First-principles data

GGA-PBE predicts that rhombohedral ScAlO3 (No. 146) has a volume of 10.6 Å³ per atom. In the lab, ScAlO3 (Pnma) shows a volume of 9.30 Å³/atom (293 K, diffraction).
PET-OMAD-S (machine-learned potential) predicts that A15 Nb3Pt (No. 223) (+3% biaxial strain in the (111) plane) has a volume of 17.3 Å³ per atom. When unstrained Nb3Pt (Pm-3n) is measured, the volume is 17.16 Å³/atom (diffraction).
GGA-PBE gives Ga2Al3P4As (R3m) a volume of 21.4 Å³ per atom.
PET-OMat-S (machine-learned potential) gives LaTiGa4 (P6/mmm) a volume of 19.6 Å³ per atom.
GGA-PBE predicts that BaNi2PAs (P4mm) (no spin) has a volume of 19.4 Å³ per atom.
LDA predicts that hexagonal AlBNP (No. 187) has a volume of 15.2 Å³ per atom.
GGA-PBEsol predicts that CsCl-type SnSb (Pm-3m) has a volume of 26.0 Å³ per atom. In experiments on SnSb (Fm-3m), the volume is 28.79 Å³/atom (diffraction).
PW91 gives rock-salt GeSe (at 3 GPa) a volume of 21.7 Å³ per atom. In experiments on GeSe (Pnma) at ambient pressure, the volume is 22.57 Å³/atom (diffraction).